First-principles data

r2SCAN predicts that Mg11Zn4TiS16 (No. 139) (remark: the magnetic order is undecided) has a largest site-resolved magnetic moment of 1.17 Bohr magnetons, a saturation magnetization of 0.03 T, an abs(P(E_F)) of 83 % and a lowest energy among non-FM spin configurations, referenced to FM of 2 meV per magnetic atom.
When CoGe (P213) is measured, the band gap is 0 eV (metallic, no gap). PBEsol gives B20 cobalt monogermanide (No. 198) a theoretical energy gap of 0.00 eV.
r²SCAN+rVV10 gives Sr5Nb2O10 (No. 5) a theoretical energy gap of 3.10 eV.
r2SCAN predicts that YAu4(110) surface (No. 87) has a γ_surf of 1.09 J/m².
r²SCAN0 predicts that ZnTaNbO6 (No. 12) has a theoretical minimum direct band gap of 5.47 eV, a density of 7.09 g/cm3 and an energy relative to competing phases of 21 meV/atom.
r²SCAN+rVV10 gives IrOsSbTeSeS (No. 29) a magnetization M of 0.00 μB per atom.
r2SCAN predicts that garnet-type Dy3Sc2Ga3O12 has an atomic volume of 12.1 Å^3/atom.
r²SCAN+rVV10 gives Y12Bi3PdSe8 (No. 12) a shear modulus of elasticity of 44 GPa and an elastic modulus of 110 GPa.
r²SCAN+rVV10 gives Cs5Ba4Nb4O16(010) surface (No. 65) a work function Φ of 2.17 eV.
r2SCAN gives Li5MgNbP4 (No. 59) a density of 2.25 g/cm3, an energy relative to competing phases of 70 meV/atom and a cohesive energy of 3.47 eV atom⁻¹.
r2SCAN predicts that UHf3C4(201) surface (No. 47) (remark: on (201), N next to U, H to C) has an E_FS(NH3 dissociation, adjacent fragments, r²SCAN) of -0.74 eV.
r²SCAN+rVV10 predicts that Pd3Pb3Bi4 (No. 148) has an incompressibility of 72 GPa.
r2SCAN predicts that Zr2MnAl3 (R-3m) has a mean formation energy of a set of vacancies of 2.11 eV.
r2SCAN predicts that HfSnO3 (No. 148) has a ΔH_f of -2.75 eV atom⁻¹.
band alignment (HSE06, as a correction to r²SCAN+rVV10) predicts that CsPrTe2(10-14) surface (No. 166) (against: GaAs) (remark: 4f levels left out) has an electron injection barrier from GaAs at the most stable face (HSE06) of 1.00 eV, a VBO for holes coming from GaAs (HSE06, most stable face) of -0.54 eV and a HSE06 min(CBO, VBO) vs. GaAs of -0.54 eV.
r2SCAN gives Hf5Ti2Sn2N6 (P-6m2) a shear modulus of elasticity of 107 GPa and an elastic modulus of 269 GPa.
r2SCAN predicts that LiCa3NiO6 (No. 167) has an incompressibility of 124 GPa.
HSE06 with spin-orbit coupling gives Ba5SiB2N6 (No. 44) a theoretical energy gap of 1.86 eV.
r²SCAN+rVV10 gives LiIr4Bi12(110) surface (No. 204) (alternative termination) a γ_surf of 0.95 J/m².
r²SCAN+rVV10 gives Sr3GaN3 (No. 176) a magnetization M of 0.00 μB per atom.
r²SCAN+rVV10 predicts that Cs2YNi4Ge4 (I4/mmm) has a ΔH_f of -0.39 eV atom⁻¹.
In experiments on Mg2NiH4 (C2/c), the band gap is 1.68 eV (low-temperature monoclinic, powder, resistivity and reflection). HSE06 gives Mg2NiH4 (C2/c) a theoretical energy gap of 2.52 eV.
RPBE gives NiPtPb3(100) surface (No. 62) (remark: relaxed again to a volume 9% larger than its try's) a hydrogen adsorption energy calculated with the RPBE functional of -0.06 eV.
r2SCAN predicts that Heusler Pd2MnGe (Fm-3m) has an incompressibility of 149 GPa.
As measured, GeTe (R3m) has an optical gap of 0.8 eV (crystalline, approximate absorption edge, probably Burstein-shifted above the true gap). HSE06 gives GeTe (germanium(II) telluride) (No. 29) a theoretical energy gap of 0.59 eV.
r2SCAN predicts that Cu3GaAl10O18 (No. 1) has an atomic volume of 9.7 Å^3/atom.
HSEsol gives La2BeGeO6 (Fm-3m) a theoretical energy gap of 4.99 eV.
r²SCAN+rVV10 predicts that BiCd2Te4 (R-3m) has a density of 6.29 g/cm3, an energy relative to competing phases of 156 meV/atom, a cohesive energy of 2.39 eV atom⁻¹ and a DOS at E_F of 0.72 per eV per atom.
r2SCAN gives Hf2N2Po(100) surface (No. 15) a γ_surf of 0.48 J/m².
r2SCAN gives SrAlSiN3 (Cc) a ΔH_f of -1.47 eV atom⁻¹.
r2SCAN gives La3TaS7 (P63) a shear modulus of elasticity of 22 GPa and an elastic modulus of 59 GPa.
the study of adsorption in HSE06+D4 (starting from r²SCAN's structures) predicts that MoAlB MAB phase(010) surface has a ΔE_H* (HSE06+D4) of -0.76 eV.